Simulation summary

rhombohedral La2PtAl3 (No. 166), at 1 gigapascals by DFT-PBEsol -> volume 20.4 Å³ per atom
Pb2MgS3 (P-3m1) by DFT-PBEsol -> volume 22.9 Å³ per atom
orthorhombic Mg3CdO4 (No. 47) by DFT (LDA) -> volume 10.1 Å³ per atom
SrGa3Al (I4mm) by WC -> volume 21.1 Å³ per atom
Rh2CuIn3 (Cmmm) by r²SCAN-L -> volume 16.9 Å³ per atom
Ni5GeAs (P4/mmm) by SevenNet-l3i5 (machine-learned potential) -> volume 12.3 Å³ per atom
TiTaW2 (F-43m) by rVV10 -> volume 16.9 Å³ per atom
Ta2AlC (R3m) by DFT-HSE06 -> volume 14.3 Å³ per atom
Zr2CoSi2 (C2/m), +0.8% uniaxial strain along [010] by DFT-PBEsol -> volume 15.7 Å³ per atom
hexagonal BeO (No. 176) by PET-OMAD-S (machine-learned potential) -> volume 8.1 Å³ per atom [lab value: BeO (P63mc): volume 6.90 Å³/atom (diffraction)]
monoclinic In4SeS3 (No. 8), (100) biaxial strain, ε = -1% by rVV10 -> volume 28.0 Å³ per atom
tetragonal K2GaAlO4 (No. 82) by DFT (LDA) -> volume 14.1 Å³ per atom
cubic GeSi5N8 (No. 216), +0.8% [111] uniaxial strain by DFT-PBEsol -> volume 8.6 Å³ per atom
tetragonal Nb2Rh2In (No. 139) by DFT-HSE06 (remark: doubtful: it relaxed to a cell whose proportions differ from the given one's by over 8%) -> volume 16.8 Å³ per atom
tetragonal HfZrN2 (No. 141) by r²SCAN+rVV10 -> volume 11.7 Å³ per atom
hexagonal Ti2AlN (No. 194), (0001) biaxial strain, ε = +1% by DFT (LDA) -> volume 12.7 Å³ per atom